BiCd4O(BO3)3 (Cm): calculated and measured properties

Volume: calculated: DFT (PBE) 12.7 Å³/atom; r²SCAN+rVV10 12.08 Å³/atom; r2SCAN meta-GGA 12.22 Å³/atom; HSE06 hybrid DFT 12.29 Å³/atom | lab: 12.21 Å³/atom (293 K, diffraction)